Computed values

Crystal, Space group, System, expt., Method, Remark, Result
HgSnCO, "R3m, #160", "+1.8% shear, axes [1-100] and [0001]", -, WC, without LO-TO splitting, top zone-centre optical mode 609 cm^-1
GeMoO5, "Pmn21, #31", +3% [010] uniaxial strain, -, PET-OMat-S (machine-learned potential), -, V/N 13 Å³ per atom
CrCTe, "Pmn21, #31", +2% isotropic strain within the (010) plane, -, r2SCAN, -, magnetic moment 0.7 μ_B/atom
t-zirconium dioxide, -, +2.4% isotropic strain within the (001) plane, unstrained ZrO2 (P42/nmc): volume = 11.13 Å³/atom (diffraction), PBEsol, -, V/N 12 Å³ per atom
Sc2RuAlO6, "C2/m, #12", under an applied pressure of 12 GPa, -, PET-OMat-S (machine-learned potential), -, V/N 11 Å³ per atom
Ru3Ni, "P-6m2, #187", -, -, r2SCAN, -, c13 174.6 GPa; c33 544.4 GPa; c44 123.9 GPa; Poisson's ratio νH in the Hill approximation 0.283; polycrystalline longitudinal sound velocity 6.567 km/s; polycrystalline transverse sound velocity 3.614 km/s
CaPbHf2O6, P4/mmm, -, -, PBE, doubtful, hole eff. mass (directional harmonic avg.) 1.815 m0
MgNi3O4, "R-3m, #166", -1.2% isotropic strain within the (11-20) plane, -, PBEsol, -, V/N 9 Å³ per atom